| Compound | Symmetry | Case | Method | Result | measured |
|---|---|---|---|---|---|
| L12 TaCo3 | Pm-3m | - | GGA-PBEsol | unit-cell edge length a 3.589 Å; density ρ 12.85 g cm⁻³; mean nearest-neighbor separation 2.538 Å; shortest interatomic contact 2.538 Å | a = 3.67 Å (diffraction), density 12.25 g/cm³ (α, Cu3Au type, X-ray density, metastable phase, X-ray diffraction) |
| FeHfSe | #216 | - | GGA-PBEsol | unit-cell edge length a 5.738 Å; density ρ 11.02 g cm⁻³; mean nearest-neighbor separation 2.485 Å; shortest interatomic contact 2.485 Å | - |
| Ge2Si | #74 | - | r²SCAN | unit-cell edge length a 3.953 Å; b-axis length 3.955 Å; unit-cell edge length c 16.75 Å; density ρ 4.396 g cm⁻³; mean nearest-neighbor separation 2.409 Å; closest contact distance among atoms other than hydrogen 2.377 Å | - |
| C3Ge2Si7 | #8 | - | r²SCAN | unit-cell edge length a 12.97 Å; b-axis length 3.466 Å; unit-cell edge length c 8.565 Å | - |
| BeCo | #221 | arsenic substituting for beryllium, 1 in 16 | r²SCAN | unit-cell edge length a 2.594 Å; average distance from the dopant site to its 8 nearest neighbors 2.286 Å; relative change in volume per atom 2.401 % | - |
| hexagonal lanthanum trichloride | #176 | selenium substituting for chlorine, 1 in 18 | GGA-PBE | unit-cell edge length a 7.656 Å; unit-cell edge length c 4.371 Å; average distance from the dopant site to its 11 nearest neighbors 3.355 Å; relative change in volume per atom 1.622 % | - |
| MoAlB MAB phase | Cmcm | Pb substituting for Al, 1 in 10 | GGA-PBEsol | unit-cell edge length a 3.209 Å; b-axis length 14.13 Å; unit-cell edge length c 3.120 Å; average distance from the dopant site to its nearest neighbor 2.549 Å; relative change in volume per atom 2.652 % | - |
| GeNiPdSi | #31 | gallium substituting for silicon, 1 in 8 | GGA-PBE | unit-cell edge length a 3.453 Å; b-axis length 5.561 Å; unit-cell edge length c 6.057 Å; average distance from the dopant site to its 8 nearest neighbors 2.614 Å; relative change in volume per atom 0.502 % | - |
| TaNbC2 | Pmma | W substituting for Nb, 1 in 8 | GGA-PBEsol | unit-cell edge length a 5.311 Å; b-axis length 3.080 Å; unit-cell edge length c 5.330 Å; average distance from the dopant site to its 6 nearest neighbors 2.180 Å; relative change in volume per atom -0.510 % | - |
| ordered In0.5Ga0.5P0.5As0.5 | #156 | mercury substituting for indium (next to 3 As and 1 P), 1 in 8 | GGA-PBEsol | unit-cell edge length a 4.039 Å; unit-cell edge length c 13.53 Å; average distance from the dopant site to its 4 nearest neighbors 2.562 Å; relative change in volume per atom -0.549 % | - |
| RuB2-type osmium diboride | - | - | GGA-PBE | unit-cell edge length a 2.889 Å; b-axis length 4.704 Å; unit-cell edge length c 4.093 Å | a = 4.686, b = 2.873, c = 4.078 Å (orthorhombic OsB2 type, 300 K, Pmmn setting, powder XRD, on the paper's own axes) |
| Al2AsSb | R3m | - | r²SCAN | unit-cell edge length a 4.192 Å; unit-cell edge length c 20.59 Å; density ρ 3.983 g cm⁻³; mean nearest-neighbor separation 2.519 Å; shortest interatomic contact 2.464 Å | - |
| C4NbTa2Ti | #160 | silver substituting for titanium, 1 in 4 | GGA-PBE | unit-cell edge length a 3.164 Å; unit-cell edge length c 30.96 Å; average distance from the dopant site to its 6 nearest neighbors 2.338 Å; relative change in volume per atom 1.792 % | - |
| N2ScY | #59 | - | LDA | unit-cell edge length a 3.266 Å; b-axis length 4.659 Å; unit-cell edge length c 6.559 Å; density ρ 5.386 g cm⁻³; mean nearest-neighbor separation 2.268 Å; mean interatomic distance between yttrium and its 6 nearest neighbouring atoms 2.361 Å | - |
| FeLiP | #129 | - | GGA-PBE | unit-cell edge length a 3.691 Å; unit-cell edge length c 5.860 Å | a = 3.694, c = 6.045 Å (tetragonal Cu2Sb type, powder X-ray diffraction) |
| strontium hafnium oxide | #74 | - | GGA-PBE | unit-cell edge length a 5.824 Å; b-axis length 8.183 Å; unit-cell edge length c 5.834 Å | - |